{"formula": "ordered ZnTe0.75S0.25", "sg": "No. 8", "case": "+1% uniaxial strain along [010]", "xc": "HSE06@PBE", "calculated smallest direct gap [eV]": 1.471}
{"formula": "Zn3O2S", "sg": "Imm2", "case": "at 6 GPa", "xc": "HSE06@PBE", "calculated smallest direct gap [eV]": 1.795}
{"formula": "TaHf2ScO8", "sg": "No. 82", "xc": "PW91", "calculated smallest direct gap [eV]": 3.954}
{"formula": "3C-SiC", "sg": "No. 216", "observed": "smallest direct gap 6.0 eV (cubic, 300 K)", "xc": "DFT (LDA)", "calculated smallest direct gap [eV]": 4.478}
{"formula": "NaKGeF6", "sg": "No. 216", "case": "-1% biaxial strain in the (001) plane", "xc": "HSE06@PBE", "calculated smallest direct gap [eV]": 8.081}
{"formula": "CsPbFBr2", "sg": "P4/mmm", "case": "-1.5% uniaxial strain along [110]", "xc": "WC", "calculated smallest direct gap [eV]": 1.451}
{"formula": "MgSnGe2O4", "sg": "Cm", "xc": "HSE06@PBE", "calculated smallest direct gap [eV]": 2.134}
{"formula": "GaAlPAs", "sg": "R3m", "xc": "GW (G0W0 from PBEsol)", "calculated smallest direct gap [eV]": 2.051}
{"formula": "cubic perovskite KMgF3", "sg": "Pm-3m", "xc": "GW (G0W0 from PBE)", "calculated smallest direct gap [eV]": 11.35}
{"formula": "ordered AlAs0.5Sb0.5", "sg": "No. 156", "case": "+1.5% uniaxial strain along [1-100]", "xc": "GW (G0W0 from PBE)", "calculated smallest direct gap [eV]": 0.829}
{"formula": "β′-MoO3", "sg": "No. 14", "observed": "MoO3 (orthorhombic alpha-MoO3, Pnma): smallest direct gap 3.2 eV (nanostructure, diffuse reflectance spectroscopy)", "xc": "r2SCANh", "calculated smallest direct gap [eV]": 2.700}
{"formula": "SnO2", "sg": "No. 154", "observed": "SnO2 (rutile, P42/mnm): band gap 3.5 eV", "xc": "HSE06@PBE", "calculated smallest direct gap [eV]": 3.446}
{"formula": "ZrGeSiS6", "sg": "No. 3", "xc": "HSE06@PBE", "calculated smallest direct gap [eV]": 2.489}
{"formula": "Al2ScYN4", "sg": "No. 25", "xc": "GW (G0W0 from PBE)", "calculated smallest direct gap [eV]": 1.985}
{"formula": "WMoS4", "case": "sheet", "xc": "DFT-PBEsol", "calculated smallest direct gap [eV]": 1.806}
{"formula": "PbGe2Si3N8", "sg": "No. 6", "xc": "r2SCAN0", "calculated smallest direct gap [eV]": 3.607}